Calculated properties

Pt10PbSnSi2 (space group Pmmm) / GGA-PBEsol / density of states within about 0.4 eV of the Fermi level: 0.222 states/eV per atom
monoclinic Al2 Nb1 O8 Ta1 (space group #8) / r²SCAN / formation energy: -2.90 eV/atom
trigonal C1 Nb1 Ta1 (space group #156), Pb incorporated on the Ta sublattice (Pb_{Ta}), 16.7% Pb / GGA-PBE / density of states within about 0.4 eV of the Fermi level: 0.362 states/eV per atom
CdZnSSe (space group P3m1), (11-20) surface, 4.0 Å film / GGA-PBEsol / surface energy: 0.33 J/m2
trigonal Te (tellurium) (space group #152), (0001) surface plane, 10.0 Å film / PW91+SOC / work function: 4.56 eV [experiment: Te (P3121): work function = 4.95 eV]
C40 NbSi2 (space group P6422), (0001) surface, 4.4 Å film / GGA-PBEsol / surface energy: 2.37 J/m2
trigonal Cd1 Mg3 O6 Zn2 (space group #157), (10-10) surface plane, 14.9 Å film / GGA-PBEsol / theoretical smallest direct gap: 1.573 eV
rhombohedral Sb1 Sc1 Se2 Te1 (space group #160), two-dimensional (2D) nanosheet, 2 layers / PBE+D3(BJ) / mean distance to the nearest neighbour: 2.803 Å / height between the outermost atoms: 16.40 Å / mean spacing of the layers: 9.626 Å
trigonal Cd1 Te3 Zn2 (space group #156), (11-20) surface plane, 6.5 Å film / PBE0@PBE / ionization potential: 6.06 eV
delta-gallium(II) selenide, two-dimensional (2D) nanosheet, 1 layer / HSE06@PBE / theoretical smallest direct gap: 2.998 eV [experiment: GaSe (P63mc): band gap = 3.0 eV (film, 2 layers, 77 K, scanning tunnelling spectroscopy)]
hexagonal Li1 Mg7 (space group #187) / GGA-PBEsol / density of states within about 0.4 eV of the Fermi level: 0.376 states/eV per atom
monoclinic Co1 Ni2 S2 Sn2 (space group #12) / GGA-PBE / magnetic moment: 0.12 μB/atom